Computed values

When WAlS4 in Cmmm is calculated with GGA-PBEsol (remark: without LO-TO splitting), the top optical phonon is 437 cm-1. When KLiTlSb in R3m (cell parameters taken from RbLiTlSb) is calculated with GGA-PBEsol, the calculated band gap is 0.3 eV. When InAl2N3 in P-3m1 is calculated with ωB97X, the calculated smallest direct gap is 9.104 eV. When trigonal LiNbO3 is calculated with r²SCAN (remark: without LO-TO splitting), the top optical phonon is 889 cm-1. As measured, LiNbO3 (R-3) has a highest zone-centre phonon of 738 cm⁻¹ (powder, Raman scattering). When V2Se5 in C2/c is calculated with HSE (remark: doubtful), the volume is 22 Å³/atom. We ran r²SCAN on W2GaC in P6_3/mmc (3 GPa) and found that its density of states within about 0.2 eV of the Fermi level is 0.493 states/eV per atom. When La2Br4ICl in Amm2 is calculated with HSE, the calculated smallest direct gap is 3.453 eV. We ran DFT-LDA on LuAlBr6 in C2 and found that its calculated band gap is 3.3 eV. When ordered Ga0.125Al0.875N in Cmmm (+2% (001) biaxial strain) is calculated with GGA-PBEsol, the lowest optical phonon at the zone centre (negative if imaginary) is 164.9 cm⁻¹, the mean lattice thermal conductivity at 300 K is 21.30 W/(m K) and the mean lattice thermal conductivity at 300 K with a single isotope of each element is 21.37 W/(m K). We ran r²SCAN+rVV10 on Sr3PbO4 in Amm2 and found that its energy of formation is -2.6 eV/atom. We ran GGA-PBEsol on Rb2LuGaBr5Cl in P1 and found that its highest zone-centre vibration of the computed cell is 234.5 cm⁻¹. When Mg2La2Ag2Si3Ge in C2 is calculated with GGA-PBEsol, the lowest optical phonon at the zone centre (negative if imaginary) is 82.62 cm⁻¹. We ran GGA-PBEsol on KAuO2 in C2/m and found that its transverse speed of sound in a polycrystal is 1.661 km/s and its elastic Debye temperature is 218.1 K. When VGe2I6 in C2/m is calculated with DFT-LDA, the energy of formation is -0.7 eV/atom. We ran GGA-PBEsol on Ca2Pt2Ga in C2/m and found that its density of states within about 0.4 eV of the Fermi level is 0.430 states/eV per atom. We ran BLYP on Ti3RhCo2 in P4/mmm (remark: doubtful: it includes the strain energy of another functional's geometry) and found that its energy of formation is -0.5 eV/atom.